According to r2SCAN+rVV10, NaHSe in R3m has an atomic volume of 18.8 Å3/atom.
At the r²SCAN level, CaMgTl2 in Fm-3m shows an atomic volume of 25.9 Å3/atom.
At the r²SCAN level, monoclinic Bi₂InS₄Cl in C2/m, no. 12 shows an atomic volume of 24.2 Å3/atom.
According to r²SCAN, tetragonal TaMo₂ intermetallic in I4/mmm, no. 139 has an atomic volume of 16.3 Å3/atom.
At the r²SCAN level, CaPdAu in Pnma shows an atomic volume of 21.3 Å3/atom.
According to r²SCAN, tetragonal CaMgSi₂N₄ in I-4, no. 82 has an atomic volume of 11.3 Å3/atom.
At the HSE06 level, PbFCl-type calcium hydride chloride shows an atomic volume of 16.9 Å3/atom. As measured, CaHCl (P4/nmm) has a volume of 16.96 Å³/atom (diffraction).
According to r²SCAN, monoclinic K₂NbO₃(OH) in Pm, no. 6 has an atomic volume of 13.5 Å3/atom.
At the r2SCAN+rVV10 level, orthorhombic AlSnO(BO₃) in Pnma, no. 62 shows an atomic volume of 11.5 Å3/atom.
At the r²SCAN level, orthorhombic yttrium gallium germanide Y₄GaGe₃ in Pmm2, no. 25 shows an atomic volume of 23.0 Å3/atom.
According to r²SCAN, trigonal zirconium beryllium germanide ZrBe₂Ge₂ in P-3m1, no. 164 has an atomic volume of 15.7 Å3/atom.
According to r²SCAN, tetragonal beryllium aluminum boride Be₄Al₃B₄ in I4/mmm, no. 139 has an atomic volume of 8.8 Å3/atom.